Computed values

Crystal	Symmetry	Case	Theory	Remark	Result	lab value
ScCoPdAl	F-43m	(110) face, 8.7 Å film	SevenNet-l3i5 (machine-learned potential)	-	specific surface energy 1.26 J m⁻²	-
NiAuIn4	P4/mmm	(101) surface, 11.0 Å film	r²SCAN	-	electronic DOS in a window of about ±0.2 eV centered on the Fermi energy 0.541 states/eV per atom	-
HfMoGa6	P4/mmm	-	r²SCAN+SOC	-	electronic DOS in a window of about ±0.4 eV centered on the Fermi energy 0.376 states/eV per atom	-
NbW3Mo2	P4/mmm	-	LDA	-	electronic DOS in a window of about ±0.4 eV centered on the Fermi energy 0.495 states/eV per atom	-
antiperovskite Sm3AlC	-	neutral carbon monovacancy (V_{C}), 40-atom cell, from the pure elements	HSE06	doubtful: it includes the strain energy of another functional's geometry	defect formation energy 0.70 eV	-
CsRbHCl	R3m	(11-20) face, 6.8 Å film	PBEsol+D3(BJ)	doubtful	calculated bandgap energy 3.07 eV	-
TiNbSi4	C2/m	neutral niobium monovacancy (V_{Nb}), 36-atom cell	PBEsol	-	electronic DOS in a window of about ±0.4 eV centered on the Fermi energy 0.330 states/eV per atom	-
Cs2PtIClBr2	Pm	-	PET-OMat-S (machine-learned potential)	-	formation energy -1.32 eV atom⁻¹	-
Y2Zr2N3	C2/m	(001) face, 16.6 Å film	PBEsol	-	electronic DOS in a window of about ±0.2 eV centered on the Fermi energy 0.560 states/eV per atom	-
Hf4FeCu3	Pmmm	cadmium atom occupying a copper lattice site (Cd_{Cu}) (next to 4 Cu, 2 Fe and 8 Hf), 1 in 12	MS1	doubtful: the cells may differ in a second way, such as a distortion that only some of them made, so their differences needn't come from the stated change	electronic DOS in a window of about ±0.4 eV centered on the Fermi energy 0.720 states/eV per atom	-
HfNb3O6	R-3	lanthanum atom occupying a hafnium lattice site (La_{Hf}), 1 in 4	r²SCAN+D3(BJ)-ATM	-	substitution energy E_sub 1.78 eV	-
zirconium triselenide	-	antimony atom occupying a selenium lattice site (Sb_{Se}) (3-fold site) in a sheet, 16.7% Sb	WC	doubtful: the cells may differ in a second way, such as a distortion that only some of them made, so their differences needn't come from the stated change	electronic DOS in a window of about ±0.4 eV centered on the Fermi energy 0.305 states/eV per atom	-
SnB2O3F2	P31m	aluminum atom occupying a tin lattice site (Al_{Sn}), 1 in 8	vdW-DF	doubtful	calculated widest gap in the density of states around EF 2.237 eV	undoped SnB2O3F2 (P31m): band gap 5.1 eV (powder, UV-vis reflectance)
CeRuSn	C2/m	-	r²SCAN+rVV10	-	formation energy -0.69 eV atom⁻¹	-
Na4Ag2PSb	Amm2	germanium atom occupying an antimony lattice site (Ge_{Sb}), 1 in 4	r²SCAN	-	total magnetization of the cell 1 μB; maximum local spin moment 0.248 μB	-
Ti3AlO	Cmcm	(110) face, 8.7 Å film	WC	-	calculated bandgap energy 0.00 eV	-